Calculated properties

At the SCAN+rVV10 level, Mo$_2$CoNi [I4/mmm, tetragonal] (remark: doubtful: it includes the strain energy of another functional's geometry) shows a formation energy of 0.04 eV per atom. At the GGA-PBEsol level, Rh2PtTi2Al2 [R3m] (1 + 1 superlattice) shows a formation energy of -0.90 eV per atom. According to HSE06+D3(BJ), GeSe$_2$ [P4$_2$/nmc, tetragonal] has a calculated band gap of 1.12 eV. In experiments on GeSe2 (P21/c), the band gap is 2.74 eV (at an unstated temperature). At the HSE06+D3 level, an isolated sheet of Te$_2$As$_2$S (2L, parallel, top-layer Te over bottom-layer As) shows a calculated band gap of 1.22 eV. At the PET-MAD-S 1.6 (machine-learned potential) level, Ca2Mg2TaNbN6 [C2] (1 + 1 superlattice) shows a volume of 14.0 Å³ per atom. At the r2SCAN+D3(BJ) level, an isolated sheet of GaSe (two monolayers stacked with a 180° twist, selenium above selenium) shows a binding energy of the two layers of 0.164 J/m². According to DFT-LDA, Sr$_3$Ca$_3$Zn$_2$ [Pmma, orthorhombic] (2:2 superlattice) (remark: doubtful: it includes the strain energy of another functional's geometry) has a formation energy of 0.05 eV per atom. According to TPSS, A15 V$_3$Sn (remark: doubtful: it includes the strain energy of another functional's geometry) has a formation energy of -0.11 eV per atom. When it is measured, the formation enthalpy is -66.9 kJ/mol (cubic, 298 K). At the RPA@r2SCAN level, NbNi2 [Immm] shows a formation energy of -0.21 eV per atom. According to r²SCAN, Ba$_2$CuO$_3$ [Immm, orthorhombic] has a density of states within about 0.4 eV of the Fermi level of 0.121 states/eV per atom. At the r²SCAN level, La$_2$NiPtGe$_4$ [Amm2, orthorhombic] (1:1 superlattice) shows a density of 8.424 g/cm³, a mean distance to the nearest neighbour of 2.624 Å, a lattice constant a of 4.332 Å, a lattice constant b of 4.370 Å, a lattice constant c of 17.12 Å and a mean distance from Ni to its 5 nearest neighbours of 2.413 Å. At the MACE-MPA-0 (machine-learned potential) level, Ag$_2$Zn$_2$InGa [Pm, monoclinic] (remark: doubtful: it relaxed to a cell whose proportions differ from the given one's by over 8%) shows a volume of 18.4 Å³ per atom. At the GGA-PBEsol level, BeHgSi$_2$As$_4$ [I$\bar{4}$, tetragonal] (remark: doubtful) shows a mean electron effective mass of 0.27 electron masses. At the PET-OMat-S (machine-learned potential) level, ScInN$_2$ [Cmmm, orthorhombic] (1:1 superlattice) shows a volume of 16.0 Å³ per atom. According to PET-MAD-S 1.6 (machine-learned potential), TiZnGa [P6$_3$/mmc, hexagonal] has a formation energy of -0.38 eV per atom. According to GGA-PBEsol, YTaIr2Sb2 [Pmn21] has a volume of 21.1 Å³ per atom. According to r²SCAN, Al$_2$PBi [R$\bar{3}$m, rhombohedral] has a volume of 20.7 Å³ per atom. According to MACE-MPA-0 (machine-learned potential), W$_4$Cr [R$\bar{3}$m, rhombohedral] has a shear modulus (Hill average) of 138.8 GPa, a Young's modulus (Hill average) of 366.1 GPa, an elastic constant C11 of 514.7 GPa, an elastic constant C12 of 240.7 GPa, an elastic constant C13 of 249.5 GPa and an elastic constant C33 of 523.7 GPa. According to vdW-DF-C09, YPtNiIn [P63mc] (remark: doubtful: it includes the strain energy of another functional's geometry) has a formation energy of -0.67 eV per atom. At the RPA@r2SCAN level, Cr2B3 [Cmcm] (remark: doubtful: it includes the strain energy of another functional's geometry) shows a formation energy of -0.39 eV per atom. At the GGA-PBEsol level, MnFeNi$_4$GaSi [P4/mmm, tetragonal] (3:3 superlattice) shows a volume of 11.2 Å³ per atom. At the GGA-PBEsol level, Au$_3$GaTe$_2$Se$_2$ [Cm, monoclinic] (2:2 superlattice) shows a formation energy of -0.07 eV per atom. At the PET-OMAD-S (machine-learned potential) level, Y$_4$Zn$_2$MgAl [P4/mmm, tetragonal] (1:1 superlattice) shows an elastic constant C44 of 49.26 GPa, a Poisson's ratio (Hill average) of 0.268, a longitudinal speed of sound in a polycrystal of 4.391 km/s, a transverse speed of sound in a polycrystal of 2.474 km/s and an elastic Debye temperature of 287.4 K. At the PET-MAD-S 1.6 (machine-learned potential) level, AgGa3P2Se2 [P-4m2] shows a shear modulus (Hill average) of 28.05 GPa, a Young's modulus (Hill average) of 73.45 GPa, an elastic constant C11 of 115.1 GPa, an elastic constant C12 of 25.36 GPa, an elastic constant C13 of 49.02 GPa and an elastic constant C33 of 101.7 GPa. At the TM level, TaCo$_2$ [Fd$\bar{3}$m, cubic] shows a volume of 12.3 Å³ per atom. Experimentally, TaCo2 (Fd-3m) has a volume of 12.59 Å³/atom (diffraction). At the r2SCAN+SOC level, RhAuCd$_2$In$_2$ [P4mm, tetragonal] (1:1 superlattice) shows a volume of 22.1 Å³ per atom. According to r2SCAN+rVV10, BaSrCuO$_3$ [Pmmm, orthorhombic] (1:1 superlattice) has a calculated band gap of 0.00 eV. According to rVV10, Bi2Se2ICl [P3m1] (1 + 1 superlattice) (remark: doubtful: it includes the strain energy of another functional's geometry) has a formation energy of -0.66 eV per atom. According to HSE, Sc$_4$AuCuAgCd [R3m, rhombohedral] (1:1 superlattice) has a volume of 19.8 Å³ per atom. At the GGA-PBEsol level, Zr$_2$Ti$_2$Mn$_3$Rh [P4mm, tetragonal] (2:2 superlattice) (remark: doubtful) shows a reflectance at 589 nm of 60.05 %, a refractive index at 193 nm of 0.898 and an extinction coefficient at 193 nm of 2.631. According to r²SCAN, ScAlTe$_3$ [Pmm2, orthorhombic] (2:2 superlattice) has a volume of 39.0 Å³ per atom. At the r2SCAN+rVV10 level, an isolated sheet of FeCl$_2$ (bilayer, parallel stacking, Cl above subsurface Cl) shows a work function of 5.43 eV.